Calculated properties

Heusler NbCo2Al in No. 225, strained +4.5% in shear between [001] and [110] | PBEsol | net spin moment: 0.50 μ_B/atom; vs experimental value: unstrained NbCo2Al (L2_1, Fm-3m): saturation moment per atom 0.338 μB
YTaN2 in No. 166 | BLYP | density of states N(E) averaged over approximately E_F ± 0.2 eV: 0.364 states/eV per atom | average electron speed at the Fermi level: 5.734 10⁵ m/s
Rb2YScSe4 in No. 10, +2.4% uniaxial deformation along [001], cell otherwise fixed | r2SCAN | lowest Γ-point phonon frequency excluding acoustic modes (imaginary reported as negative): 58.21 cm-1 | average ε_∞: 5.243 | directionally averaged long-wavelength refractive index: 2.290
In3SnPb2Sb3 in No. 146 | HSE06 | calculated E_g: 0.00 eV
CaLa2GeN in P4/mmm | HSE06 (remark: without LO-TO splitting) | highest Γ-point phonon frequency: 342 cm-1
Zr4TiNb3Ge4 in No. 121 | HSE06 | formation enthalpy: -0.82 eV per atom
Tl2TeSeO6F2 in No. 6 | LDA (remark: doubtful: it includes the strain energy of another functional's geometry) | formation enthalpy: -1.23 eV per atom
Fe2P-type palladium silicide | PBEsol | cell volume per atom: 13.9 Å3/atom; vs experimental value: volume 13.94 Å³/atom (diffraction)
Ti3C2N in No. 139 | PBEsol (remark: without LO-TO splitting) | highest Γ-point phonon frequency: 656 cm-1
In2SnBi2 in No. 12, ε_biax = +0.5% in the (100) plane | r2SCAN | energy relative to the unstrained structure: 0.299 meV/atom | average in-plane normal stress (+ tensile, − compressive): 0.286 GPa
ScPdP in No. 216 | PET-OMat-S (machine-learned potential) | compression modulus: 108 GPa
Na2PbGeS4 in No. 121 | PBE0 | calculated E_g: 3.93 eV
NbGa in No. 63, ε_biax = -1% in the (010) plane | HSEsol (remark: doubtful: the average over energy may be far from the value at the Fermi level itself, and can even change the other way) | density of states N(E) averaged over approximately E_F ± 0.2 eV: 0.187 states/eV per atom
ordered AlAs0.5Sb0.5 in No. 115, ε_biax = -2.4% in the (001) plane | PET-OMAD-S (machine-learned potential) | cell volume per atom: 25.3 Å3/atom
Zn2PbO4 in No. 227 | SevenNet-0 (machine-learned potential) | polycrystalline longitudinal sound velocity: 4.837 km s⁻¹ | transverse wave speed c_T in a polycrystalline solid: 2.026 km s⁻¹ | Debye temperature from elastic constants: 291.4 K
skippenite (Bi2Se2Te) in No. 166, ε_biax = -1.5% in the (0001) plane | LDA | cell volume per atom: 28.6 Å3/atom; vs experimental value: unstrained Bi2Se2Te (R-3m): volume 29.43 Å³/atom (diffraction)
copper metaborate (CuB2O4) in No. 15 | PBEsol (remark: not the ground state) | net spin moment: 0.14 μ_B/atom
Ti2TaAl5 in No. 25 | r2SCAN | formation enthalpy: -0.40 eV per atom
Be3Mn3Se4Te2 in No. 156 | MACE-MPA-0 (machine-learned potential) (remark: not the ground state) | compression modulus: 45 GPa
SnGe4O9 in No. 5 | PBEsol | lowest Γ-point phonon frequency excluding acoustic modes (imaginary reported as negative): 48.48 cm-1 | average ε_∞: 4.154 | directionally averaged long-wavelength refractive index: 2.038
CaSc2ZrO6 in No. 148 | HSE06 | calculated E_g^dir: 6.098 eV
zirconium germanate (ZrGeO4) in No. 65, ε_biax = +1.5% in the (001) plane | GAM | cell volume per atom: 11.8 Å3/atom; vs experimental value: unstrained ZrGeO4 (I41/a): volume 10.41 Å³/atom (diffraction)
AgGaGe5 in No. 123 | MACE-MPA-0 (machine-learned potential) (remark: without LO-TO splitting) | highest Γ-point phonon frequency: 134 cm-1
In3GaSeS3 in No. 6, ε_biax = -2% in the (001) plane | LAK | calculated E_g: 2.32 eV